{"formula": "ordered CsCaAs₀.₅Sb₀.₅", "sg": "P4mm", "xc": "PBEsol+D3(BJ)", "V/N [Å^3/atom]": 36.5}
{"formula": "Pb4GeSe2Te3", "sg": "R3m", "xc": "PET-OMat-S (machine-learned potential)", "remark": "without LO-TO splitting", "highest Γ-point phonon frequency [cm⁻¹]": 153}
{"formula": "Mg3Sn2ZnO6", "sg": "Pm", "xc": "r2SCAN+rVV10", "mh* (harmonic average over directions) [m0]": 1.843, "modulus of rigidity (Hill average) [GPa]": 51.70, "aggregate Young's modulus Y (VRH) [GPa]": 134.8, "Poisson's ratio (Hill)": 0.303, "longitudinal acoustic velocity (polycrystalline average) [km s⁻¹]": 5.952}
{"formula": "BaSrBiAsO6", "sg": "R3", "xc": "HSE", "V/N [Å^3/atom]": 14.0}
{"formula": "TiSi₂C₃", "sg": "P3m1", "case": "at 5 GPa", "xc": "r2SCAN0", "calculated lowest direct band-gap energy E_dir [eV]": 2.912}
{"formula": "Al₄Ga₃P₇", "sg": "I4̄m2", "xc": "HSE", "formation energy [eV/atom]": -0.64}
{"formula": "ZnBeO₂", "sg": "I4̄2d", "case": "+1% biaxial strain in the (100) plane", "xc": "PBEsol on HSE06 bands + spin-orbit coupling", "mean mobility of electrons over crystal directions at 300 K [cm²/(V s)]": 183.2, "average electron mobility in the strained plane at 300 K [cm²/(V s)]": 178.1, "electron mobility μ⊥ (perpendicular to the strained plane, T = 300 K) [cm²/(V s)]": 193.2}
{"formula": "AlHfPd2", "sg": "P4/mmm", "xc": "GGA-PBEsol", "formation energy [eV/atom]": -0.78}
{"formula": "SnPd₂Ba", "sg": "R3̄m", "xc": "GGA-PBEsol", "Debye temperature derived from elastic moduli [K]": 200.9}
{"formula": "AgLuSe₂", "sg": "P2/m", "xc": "HSE", "calculated Eg [eV]": 2.32}
{"formula": "GaTi₇N₂", "sg": "Fm3̄m", "xc": "GGA-PBEsol", "lowest zone-center optical phonon frequency (negative if imaginary) [cm⁻¹]": 76.67}
{"formula": "Pd", "sg": "Fm-3m", "case": "+1.2% uniaxial strain along [110]", "xc": "rSCAN", "V/N [Å^3/atom]": 15.0, "measured": "unstrained Pd (Fm-3m): volume = 14.71 Å³/atom (diffraction)"}
{"formula": "SnTiSe₄", "sg": "C2/m", "case": "+2.4% biaxial strain in the (100) plane", "xc": "rVV10", "lowest zone-center optical phonon frequency (negative if imaginary) [cm⁻¹]": -52.77}
{"formula": "AlCu₂AgO₄", "sg": "I4̄2m", "xc": "HSE", "largest single-site spin moment (m_max) [μ_B]": 0.763}
{"formula": "Al₄In₃P₄As₃", "sg": "R3m", "xc": "HSE", "lowest zone-center optical phonon frequency (negative if imaginary) [cm⁻¹]": 35.16}
{"formula": "BiSnAu", "sg": "F4̄3m", "xc": "PBEsol+SOC", "remark": "doubtful", "density of states within about 0.2 eV of the Fermi energy [states/eV per atom]": 0.373}
{"formula": "Ni₂ZrP₂", "sg": "I4/mmm", "xc": "GGA-PBEsol", "V/N [Å^3/atom]": 12.7}
{"formula": "GaAl₂EuSi", "sg": "I4mm", "xc": "LDA (VWN)", "density of states within about 0.2 eV of the Fermi energy [states/eV per atom]": 0.527, "spin polarization near the Fermi level [%]": 29.31, "largest single-site spin moment (m_max) [μ_B]": 6.666}
{"formula": "NiAgCu3", "sg": "Imm2", "xc": "EAM (force field)", "bulk modulus [GPa]": 119}
{"formula": "AlHf₂N MAX phase", "xc": "r²SCAN", "V/N [Å^3/atom]": 15.6}
{"formula": "ordered Hf₃Te₀.₅Se₁.₅", "sg": "Amm2", "case": "+0.5% biaxial strain in the (001) plane", "xc": "r2SCAN+rVV10", "V/N [Å^3/atom]": 22.3}
{"formula": "CoCrTa₂", "sg": "Fm3̄m", "xc": "GAM", "remark": "without LO-TO splitting", "highest Γ-point phonon frequency [cm⁻¹]": 275}
{"formula": "NaAcPb2Se4", "sg": "I4/mmm", "xc": "PBEsol+SOC", "remark": "doubtful: it includes the strain energy of another functional's geometry", "formation energy [eV/atom]": -1.09}
{"formula": "BeSe", "sg": "P3̄m1", "xc": "r2SCAN+D3(BJ)", "V/N [Å^3/atom]": 18.3}
{"formula": "NbZrN₂", "sg": "P4/mmm", "case": "+3.38% shear strain between [110] and [001]", "xc": "HSE", "calculated Eg [eV]": 0.00}
{"formula": "zinc-blende HgSe", "sg": "F-43m", "case": "-2% biaxial strain in the (110) plane", "xc": "Stillinger-Weber (force field)", "strain-induced change in total energy [meV atom⁻¹]": 5.729, "⟨σ∥⟩ (tension positive) [GPa]": -1.636}
{"formula": "MnTaTe₄", "sg": "P2/m", "xc": "r2SCAN+rVV10", "calculated Eg [eV]": 0.00}
{"formula": "TlKS₃", "sg": "Cmc2₁", "xc": "GGA-PBEsol", "remark": "without LO-TO splitting", "highest Γ-point phonon frequency [cm⁻¹]": 442}
{"formula": "HgGaAlTe2Se2", "sg": "C2", "xc": "GGA-PBEsol", "remark": "doubtful", "mean electronic dielectric constant ε∞": 9.540, "n∞ (orientational average)": 3.089}
{"formula": "AlW", "sg": "P4/nmm", "xc": "PET-MAD-S 1.6 (machine-learned potential)", "V/N [Å^3/atom]": 15.4}
{"formula": "ordered Zr₀.₅Ti₀.₅ZnCuIn", "sg": "P4̄m2", "xc": "GGA-PBEsol", "formation energy [eV/atom]": -0.11}
{"formula": "ordered Sn₀.₅Ge₀.₅P", "sg": "I4̄2d", "xc": "r²SCAN", "calculated Eg [eV]": 0.00}